Computed values

Compound & Space group & Case & Theory & Remark & Result & expt. \\
\hline
rock-salt ScN & Fm-3m & -3% biaxial strain in the (001) plane & DFT-PBEsol & - & mass density 4.604 g/cc; average nearest-neighbor distance ⟨dNN⟩ 2.166 angstrom; shortest bond length from N to its first coordination sphere 2.166 angstrom; largest N–ligand distance in the first coordination shell 2.267 angstrom; lattice strain Δd/d0 of the (001) planes 1.564 % & unstrained ScN (B1, Fm-3m): density 4.21 g/cm³ \\
Hf₂IrO₈Ta & Cmm2, #35 & - & DFT-r2SCAN & - & mass density 9.944 g/cc; average nearest-neighbor distance ⟨dNN⟩ 2.015 angstrom; a-axis length 6.746 angstrom; unit cell dimension b 6.764 angstrom; lattice constant c 6.281 angstrom; mean Ta-site bond distance (CN = 6) 1.994 angstrom & - \\
GeIn₂Te₄ & R3̄m, #166 & - & DFT-PBEsol & - & formation energy from the elements -0.07 eV per atom & - \\
CdMgO₄Zn₂ & Amm2, #38 & - & DFT (LDA) & - & electron band mass 0.17 m_e & - \\
Cu6PbO5 & I4mm & - & DFT-PBE & - & calculated bandgap 0.00 eV & - \\
Ge2BiSb3Te8 & Pm & -2% biaxial strain in the (001) plane & rev-vdW-DF2 & - & E_strain 5.724 meV per atom; half-trace of the in-plane stress tensor (compression negative) -1.461 GPa & - \\
TaNBr & P-3m1 & - & DFT (LDA) & - & formation energy from the elements -0.78 eV per atom & - \\
WFe2B3 & C2/m & - & DFT-r2SCAN & - & density of electronic states g(E) within roughly 0.4 eV on either side of the Fermi level 0.454 states/eV per atom; degree of spin polarisation around EF -23.90 %; largest atomic spin magnetic moment 2.186 μB & - \\
BrPV & - & isolated sheet, strained +1% along both in-plane axes & DFT (LDA) & doubtful: the smearing may have much effect on the result & largest atomic spin magnetic moment 0.000 μB & - \\
Hf₂NbO₈Zr & Pmm2, #25 & +1.6% (001) biaxial strain, out-of-plane dimension fixed & DFT-PBEsol & doubtful & density of electronic states g(E) within roughly 0.4 eV on either side of the Fermi level 0.300 states/eV per atom & - \\
niobium arsenide (NbAs) & I4₁md, #109 & -2.4% biaxial strain parallel to (001) & CHGNet 0.3.0 (machine-learned potential) & - & lowest Γ-point phonon frequency excluding acoustic modes (imaginary reported as negative) 84.61 cm^-1 & - \\
C₂PbSi₂Sn & P3m1, #156 & - & rev-vdW-DF2 & - & mass density 6.656 g/cc; average nearest-neighbor distance ⟨dNN⟩ 2.121 angstrom; a-axis length 3.155 angstrom; lattice constant c 11.75 angstrom; d_avg (Pb site to first-shell neighbours) 2.812 angstrom & - \\
CrLa₂N₂O₂ & P6̄m2, #187 & P = 3 GPa & DFT-PBEsol & - & volume 13.9 Å³/atom & - \\
AlCo₇Mo₃Nb₂ & R3m, #160 & - & DFT-PBEsol & - & volume 12.5 Å³/atom & - \\
HgS₆Zn₅ & P3m1, #156 & constrained to the Cd₅HgS₆ lattice & DFT (LDA) & - & hole effective mass (harmonic mean over directions) 0.282 m_e & - \\
PdSi₂Ti & Pmn2₁, #31 & uniaxially strained by +3% along [100] & DFT-PBE & - & a-axis length 4.034 angstrom; unit cell dimension b 5.748 angstrom; lattice constant c 5.060 angstrom; mass density 5.958 g/cc; average nearest-neighbor distance ⟨dNN⟩ 2.558 angstrom; shortest bond length from Ti to its first coordination sphere 2.599 angstrom & - \\
Ag₃CoCu₂ & P4mm, #99 & P = 1.5 GPa & DFT-PBE & - & volume 14.6 Å³/atom & - \\
Cu₂In₃Sn & Amm2, #38 & P = 1.5 GPa & PET-OMat-S (machine-learned potential) & - & volume 20.9 Å³/atom & - \\
molybdenum(IV) sulfide (MoS₂) & - & isolated sheet & DFT-r2SCAN & - & ionization potential (IP) 6.11 eV & - \\
ClCsIK & R3m, #160 & - & DFT-PBE & - & low-frequency dielectric constant 6.3 & - \\
Si₄TaW & Cmmm, #65 & uniaxially strained by -2.25% along [001] & DFT-r2SCAN & - & calculated bandgap 0.00 eV & - \\
ordered In₀.₅Ga₀.₅ & C2/m, #12 & - & PET-OMat-S (machine-learned potential) & - & formation energy from the elements 0.04 eV per atom & - \\
NbO₈TaY₂ & C2, #5 & +2.25% biaxial strain parallel to (010) & DFT-PBE & - & a-axis length 7.205 angstrom; unit cell dimension b 10.88 angstrom; lattice constant c 5.209 angstrom; mass density 6.250 g/cc; average nearest-neighbor distance ⟨dNN⟩ 1.979 angstrom; shortest bond length from Nb to its first coordination sphere 1.852 angstrom & - \\
γ-Ge3N4 & Fd-3m & - & DFT-PBE & without LO-TO splitting & highest-frequency Γ mode without LO–TO splitting 796 cm^-1 & highest zone-centre phonon 854 cm⁻¹ (polycrystal, Raman) \\
ordered AuI₀.₅Br₀.₅ & I4₁md, #109 & - & r²SCAN+D3(BJ)-ATM & without LO-TO splitting & highest-frequency Γ mode without LO–TO splitting 222 cm^-1 & - \\
FeMnPd₆ & P4/mmm, #123 & +1.5% (001) biaxial strain, out-of-plane dimension fixed & RPBE & - & net spin moment 1.10 μB/atom & - \\
Ag5CuSn2 & Pm & -3.6% uniaxial strain along [001] & DFT-r2SCAN & - & volume 17.9 Å³/atom & - \\
Li₄NbO₄ & I4/m, #87 & uniaxially strained by +1.5% along [100] & PET-MAD-S 1.6 (machine-learned potential) & - & volume 10.6 Å³/atom & - \\
Cd₂MgS₅Zn₂ & R3m, #160 & P = 6 GPa & WC & - & electron band mass 0.18 m_e & - \\
iron monoboride (FeB) & Pnma, #62 & - & DFT-PBEsol & - & density of electronic states g(E) within roughly 0.2 eV on either side of the Fermi level 0.793 states/eV per atom; degree of spin polarisation around EF -77.56 %; largest atomic spin magnetic moment 1.161 μB & ordered moment 1.1 μB (for Fe, 4 K, magnetisation) \\
ordered Zr₀.₅Ti₀.₅S₂ & P4̄m2, #115 & - & DFT-r2SCAN & - & volume 19.6 Å³/atom & - \\
InSbSe₂Te & R3m, #160 & - & PET-OMat-S+D3(BJ) (machine-learned potential) & - & shear modulus (VRH average) 13.50 GPa; Young's modulus (Voigt–Reuss–Hill average) 36.30 GPa; single-crystal elastic constant C11 75.50 GPa; single-crystal elastic constant C12 37.78 GPa; single-crystal elastic constant C13 27.23 GPa; single-crystal elastic constant C33 39.86 GPa & - \\